Computed values

Sr2MgGe2O7 in P-421m; DD-r²SCANH with spin-orbit coupling; calculated E_gap 7.4 eV
In3CrO6 in R-3, no. 148; HSE06; calculated E_gap 3.0 eV
Cd4Se3S in Pmn2_1, no. 31; G0W0 with spin-orbit coupling; calculated E_gap 1.9 eV
Bi15Mg32CrO72 in P3, no. 143; HSE06; calculated E_gap 2.1 eV
Cs3Bi2Cl6F3 in P-3m1; HSE06; calculated E_gap 4.5 eV
Ba3Ta2O7 in I4/mmm, no. 139; r2SCAN; calculated E_gap 0.0 eV
MoBe4Cd3Sn8P16 in I-4, no. 82; HSE06; calculated E_gap 0.3 eV
LuBiO4 in P4/nbm, no. 125; r²SCANh; calculated E_gap 2.0 eV
SrPbGeO5 in C2/c, no. 15; HSE06; calculated E_gap 2.8 eV
BaTiN2 in P4/nmm, no. 129; HSE06; calculated E_gap 1.8 eV
BaZnOTe in P6_3mc, no. 186; DD-r²SCANH with spin-orbit coupling; calculated E_gap 3.4 eV
ScInS3 in P-1, no. 2; HSE06; calculated E_gap 2.1 eV
RuSi2 in Cmce, no. 64; HSE06; calculated E_gap 1.1 eV
SiO2 (silica) in Pm-3m, no. 221; HSE06; calculated E_gap 7.4 eV [measured: SiO2 (phase not stated): band gap = 9.0 eV (300 K)]
TiSn15S32 in R-3m; r²SCANh; calculated E_gap 1.8 eV
rock-salt cobalt(II) oxide in Fm-3m, no. 225; HSE06; calculated E_gap 3.6 eV
Ta3V7Si6 in P-62m, no. 189; r2SCAN; calculated E_gap 0.0 eV
InP (indium phosphide), start: r²SCAN; GW (G0W0@r²SCAN); calculated E_gap 1.4 eV [measured: band gap = 1.29 eV (298 K)]
ZrHg7As16 in C2; HSE06; calculated E_gap 0.0 eV
cubic hafnium oxide in Fm-3m, no. 225; QSGW; calculated E_gap 6.8 eV [measured: HfO2 (phase not stated): band gap = 5.5 eV (approximate)]
Mn4Fe3In2 in P-1, no. 2; r2SCAN; calculated E_gap 0.0 eV
Sb3Te2 in R-3m, no. 166; r2SCAN; calculated E_gap 0.0 eV
HfZrO4 (HZO) in Cmmm, no. 65; evGW0; calculated E_gap 6.1 eV
rutile SnO2 in P42/mnm; DD-RSH-CAM with spin-orbit coupling; calculated E_gap 4.1 eV [measured: band gap = 3.6 eV (0 K)]
NaInS2 in R-3m; HSE06; calculated E_gap 2.8 eV [measured: band gap = 2.3 eV]
wolframite-type magnesium molybdate; DD-r²SCANH with spin-orbit coupling; calculated E_gap 4.9 eV [measured: MgMoO4 (C2/m): optical gap = 4.97 eV (the energy at which the edge's Urbach tails converge, from 100 to 500 K, by optical absorption, on a single crystal)]
Na2CdGe2Se6 in Cc, no. 9; HSE06+D3; calculated E_gap 2.5 eV
Sb(SeO4)F3 in P2_12_12_1, no. 19; HSE06+D3; calculated E_gap 4.6 eV
LaHCl2 in P63/mmc; r²SCAN+rVV10; calculated E_gap 4.6 eV
Zn2SiSe4 in I-4; HSE06; calculated E_gap 2.8 eV
Sr3In2(AsO4)4 in P2_1/c, no. 14; HSE06; calculated E_gap 5.0 eV
KYTe2 in R-3m, no. 166; r²SCANh; calculated E_gap 2.2 eV